When K5SbS4Cl2 (Amm2) is calculated with r2SCAN+rVV10, the volume per atom is 31.8 Å3/atom.
When HgReO4 (P2_1/c) is calculated with r2SCAN+rVV10, the volume per atom is 16.4 Å3/atom.
We ran r2SCAN, from the optical spectrum on ScZrP (Pnma) and found that its intraband plasma energy ħω_p is 2.07 eV.
When ScZn2Ga3 (P-3m1) is calculated with r2SCAN, the width of the hyperbolic energy window is 0.00 eV, the CIE 1976 a,b chroma is 1, the CIELAB lightness is 89, the a* is 0.00, the CIELAB b* is 1 and the minimum plasma energy over polarizations is 4.01 eV.
When ZnBe2I4Br2 (Ibam) is calculated with the Bethe-Salpeter equation (on r2SCAN's bands), the Bethe-Salpeter binding energy Eb of the first singlet exciton is 0.980 eV, the energy of the first non-dark singlet exciton relative to the lowest singlet is 0.000 meV and the exciton singlet–triplet splitting is 271.5 meV.
When SmZn (Pm-3m) is calculated with r2SCAN, the volume per atom is 23.7 Å3/atom. As measured, it has a volume of 23.76 Å³/atom (diffraction).
When Ca3Pd7B2 (R-3m) is calculated with r2SCAN, the calculated density is 7.41 g/cc, the energy above the lowest-energy combination of other phases is 22 meV per atom, the cohesive energy (E_coh) is 4.60 eV per atom and the N(EF) is 0.19 per eV per atom.
When PbSe6Br2 (C2/m) is calculated with r2SCAN+rVV10, the calculated density is 5.09 g/cc, the energy above the lowest-energy combination of other phases is 64 meV per atom and the cohesive energy (E_coh) is 2.76 eV per atom.
We ran r2SCAN on Yb3Ga8 (Immm) and found that its calculated density is 8.05 g/cc, its energy above the lowest-energy combination of other phases is 12 meV per atom, its cohesive energy (E_coh) is 3.16 eV per atom and its N(EF) is 0.58 per eV per atom.
When Bi2ZrO4Cl2 (P4/mmm) is calculated with r2SCAN, the high-frequency relative permittivity is 4.73.
We ran r2SCAN+rVV10 on BaHgO2 (Pnnm) and found that its calculated density is 7.48 g/cc, its energy above the lowest-energy combination of other phases is 33 meV per atom and its cohesive energy (E_coh) is 3.93 eV per atom.
We ran r2SCAN on LiZn2InO4 (Pc) and found that its ΔHf is -1.76 eV per atom.
We ran HSE06 on ScAlN2 (P3m1) and found that its calculated band gap is 4.08 eV.
We ran r2SCAN on Ca(N3)2 (Ccce) and found that its volume per atom is 13.4 Å3/atom.
When Li2CuAs (P6_3/mmc) is calculated with r2SCAN, the ħω_p (r²SCAN) is 2.14 eV, the r2SCAN electron-phonon resistivity at 77 K in the Ziman approximation is 5.47 micro-ohm cm, the r2SCAN relative temperature coefficient of the electron-phonon resistivity, d(ln ρ)/dT, at room temperature is 0.382 % per K, the τ_Drude (300 K, r2SCAN) is 27.8 fs, the ratio of the largest to the smallest principal resistivity is 3.45 and the electron-phonon resistivity at room temperature along the direction of highest conductivity is 29.23 micro-ohm cm.
We ran r2SCAN+rVV10 on BaBi7Te2 (R-3m) and found that its calculated density is 8.65 g/cc, its energy above the lowest-energy combination of other phases is 139 meV per atom, its cohesive energy (E_coh) is 2.84 eV per atom and its N(EF) is 0.54 per eV per atom.
We ran r2SCAN on CuTaCl6 (R3) and found that its volume per atom is 25.1 Å3/atom.
When Lu2GeC (P6_3/mmc) is calculated with r2SCAN+rVV10, for the best-conducting or the mean polarisation, the lowest plasmon energy ħω_p (highest-conductivity or averaged polarization) is 16.94 eV.
We ran HSE06 on Tl2HfSe3 (C2/m) and found that its calculated direct gap Eg^dir is 1.71 eV.
We ran r2SCAN on NaMgH3 (Pnma) and found that its net magnetic moment μ is 0.00 μ_B/atom.
We ran r2SCAN on Aurivillius-phase BaBi2Ta2O9 (I4/mmm) and found that its CBM effective mass is 0.49 m0.
When Ag4PbSI4 (P3m1) is calculated with PBE0, the net magnetic moment μ is 0.00 μ_B/atom.
We ran r2SCAN+rVV10 on MgCd3F6 (R32) and found that its ΔHf is -2.54 eV per atom.
When CsYCdSe3 (Cmcm) is calculated with r2SCAN+rVV10, the calculated band gap is 2.67 eV. In experiments on it, the optical gap is 2.54 eV (for light along the 11.1 Å axis, at an unstated temperature, by optical absorption, on a single crystal).